We ran LAK on CaSbNO2 (I4/mcm) and found that its ΔEf is -1.59 eV/atom. When MnFe (Cmmm) is calculated with LDA+SOC, the density of states N(E) averaged over approximately EF ± 0.2 eV is 1.649 states/eV per atom, the maximum spin magnetic moment on a single atom is 0.124 μ_B and the maximum absolute m_orb over all atomic sites is 0.003 μ_B. We ran MACE-MPA-0 (machine-learned potential) on Cu2MgSnSTe3 (Cm) and found that its VRH shear modulus G is 15.16 GPa, its VRH-averaged elastic modulus E is 40.77 GPa, its Poisson's ratio (Voigt–Reuss–Hill average) is 0.345, its polycrystalline longitudinal sound velocity is 3.558 km s⁻¹, its polycrystalline transverse sound velocity is 1.731 km s⁻¹ and its Debye characteristic temperature from elastic data is 190.4 K. We ran HSE06 on Zr2MnIr2RuAl2 (P-4m2) (remark: doubtful) and found that its ΔEf is -0.89 eV/atom. We ran TASK on CuAlGaTe4 (P222) and found that its density of states N(E) averaged over approximately EF ± 0.2 eV is 0.498 states/eV per atom. When Heusler Co2FeSi (+3% [111] uniaxial strain) is calculated with MGGAC, the density of states N(E) averaged over approximately EF ± 0.2 eV is 0.161 states/eV per atom, the average band velocity magnitude at EF is 9.575 10⁵ m/s, the spin polarisation in the vicinity of the Fermi level is 75.20 % and the maximum spin magnetic moment on a single atom is 3.137 μ_B. In the lab, unstrained Co2FeSi (L2_1 full Heusler, Fm-3m) shows an ordered moment of 2.6 μB (for Fe, 300 K, XMCD at L2). When rhenium triboride (R-3m) is calculated with RPA@r²SCAN, the ΔEf is -0.07 eV/atom. We ran MGGAC on Sc4Co2NiZn (R-3m) and found that its density of states N(E) averaged over approximately EF ± 0.2 eV is 0.640 states/eV per atom.